HSE06 predicts that Li$_4$AgCl$_5$ (space group R3m) (using the Li$_4$AgBr$_5$ cell parameters) has a calculated minimum direct band gap of 4.112 eV.

r2SCAN+rVV10 predicts that CdBr$_2$ (cadmium bromide) (space group P3m1) has a calculated minimum direct band gap of 3.474 eV. When CdBr2 (R-3m) is measured, the band gap is 4.5 eV.

DD-RSH-CAM predicts that delafossite cuprous aluminate (space group R$\bar{3}$m) (ε$_{biax}$ = -3% in the (11$\bar{2}$0) plane) has a calculated minimum direct band gap of 5.028 eV.

HSE06 gives ordered Zn$_{0.75}$Cd$_{0.25}$S (space group P$\bar{4}$3m) a calculated minimum direct band gap of 2.959 eV. As measured, Zn0.75Cd0.25S (alloy, P63mc) has a band gap of 3.2 eV (film, optical absorption).

HSE06 predicts that InAlPSb (space group Pmm2) (external pressure of 3 GPa) has a calculated minimum direct band gap of 0.983 eV.

PBEsol gives GeO2 (space group P21/c) a calculated minimum direct band gap of 3.472 eV. Experimentally, GeO2 (rutile, P42/mnm) has a band gap of 4.68 eV (10 K, optical absorption).

DD-r2SCANH predicts that GeI$_2$ (germanium diiodide) (space group P3m1) has a calculated minimum direct band gap of 2.902 eV. In experiments on GeI2 (P-3m1), the band gap is 2.59 eV (optical measurement).

DD-RSH-CAM predicts that rhombohedral lanthanum gallate (space group R$\bar{3}$c) (uniaxially strained by -1% along [0001]) has a calculated minimum direct band gap of 6.618 eV. In experiments on unstrained LaGaO3 (orthorhombic perovskite, Pnma), the band gap is 4.4 eV.

LDA predicts that wurtzite beryllium sulfide (ε$_{biax}$ = -0.75% in the (11$\bar{2}$0) plane) has a calculated minimum direct band gap of 4.966 eV.

r2SCAN gives Cd$_2$PdPtH$_8$ (space group C2/m) (using the Ca$_2$PdPtH$_8$ cell parameters) a calculated minimum direct band gap of 1.912 eV.

r2SCAN50+SOC gives RbYS$_2$ (space group P6$_3$/mmc) (ε$_{biax}$ = +0.75% in the (10$\bar{1}$0) plane) a calculated minimum direct band gap of 6.630 eV, a ΔE vs. the undeformed cell of 0.937 meV per atom and a direction-averaged in-plane stress σ$_{ip}$ (positive for tension) of 0.732 GPa.

TASK gives PbSiGe6 (space group I-4) a calculated minimum direct band gap of 0.239 eV.

HSEsol predicts that MgPb$_3$S$_2$Se$_2$ (space group R3m) has a calculated minimum direct band gap of 0.832 eV and an orientationally averaged effective hole mass (harmonic average) of 0.172 m0.

HSE06 predicts that KNaZn2P2 (space group P4mm) (on the lattice of RbNaZn2P2) has a calculated minimum direct band gap of 1.150 eV.

DD-RSH-CAM gives MgHgSn2P4 (space group I-4) (+1.6% uniaxial strain along [001]) a calculated minimum direct band gap of 1.232 eV.

r2SCAN gives ordered Si$_{0.25}$Ge$_{0.75}$ (space group R3m) (ε$_{biax}$ = +3% in the (0001) plane) (remark: doubtful: the gap is so narrow that the bands may be crossed or inverted) a calculated minimum direct band gap of 0.068 eV.

GW (G0W0 from HSE06) gives RbLiCd$_3$O$_4$ (space group Cm) (+1% [010] uniaxial strain, lateral dimensions fixed) a calculated minimum direct band gap of 2.303 eV.

HISS predicts that BaTa2O6 (space group P-31m) has a calculated minimum direct band gap of 6.959 eV. In experiments on BaTa2O6 (tetragonal, P4/mbm), the band gap is 3.8 eV.

revM11 gives PtS (platinum(II) sulfide) (space group P4$_2$/mmc) a calculated minimum direct band gap of 7.082 eV. When PtS (P42/mmc) is measured, the band gap is 1.4 eV (powder, diffuse reflectance).

HSE06 predicts that ScGaCO (space group R$\bar{3}$m) has a calculated minimum direct band gap of 2.253 eV and an orientationally averaged effective hole mass (harmonic average) of 0.306 m0.

LDA gives Al$_4$PAs$_2$Sb (space group P$\bar{4}$2m) a calculated minimum direct band gap of 0.555 eV.

TPSSh predicts that NaTlCdSe$_2$ (space group C2/m) has a calculated minimum direct band gap of 1.527 eV.

HISS+SOC predicts that HgCd$_4$S$_2$Se$_3$ (space group R3m) has a calculated minimum direct band gap of 1.397 eV.

LDA gives K$_2$RbBiF$_6$ (space group R3) (ε$_{biax}$ = +2% in the (11$\bar{2}$0) plane) a calculated minimum direct band gap of 4.856 eV.

HSE06 gives PbCu$_2$SiSe$_2$Te$_2$ (space group C2) a calculated minimum direct band gap of 1.469 eV.

PBEsol gives MgZn$_6$O$_7$ (space group R3m) a calculated minimum direct band gap of 0.798 eV.

HSE06+D3(BJ) gives Bi$_2$S$_2$Te (space group C2/m) a calculated minimum direct band gap of 1.749 eV, a Voigt–Reuss–Hill shear modulus of 25.18 GPa, an isotropic Young's modulus in the Voigt–Reuss–Hill (VRH) scheme of 63.01 GPa and a Poisson's ratio from the Hill-averaged bulk and shear moduli of 0.251.

HSE06 gives Rb$_3$NaAuICl$_2$ (space group Pm) (shear strain of +0.75% between the [100] and [010] directions) a calculated minimum direct band gap of 3.842 eV.

r2SCAN+D3(BJ) predicts that SiCl$_3$ (space group R$\bar{3}$) (external pressure of 4 GPa) has a calculated minimum direct band gap of 5.495 eV.

DD-r2SCANH gives H2InBr5 (space group P1) (on the lattice of H2GaBr5) a calculated minimum direct band gap of 5.362 eV.

DD-r2SCANH predicts that FrLuS2 (space group P63/mmc) (on the lattice of FrLuSe2) has a calculated minimum direct band gap of 3.681 eV.

LDA gives half-Heusler ZrIrAs (space group F-43m) a calculated minimum direct band gap of 0.504 eV.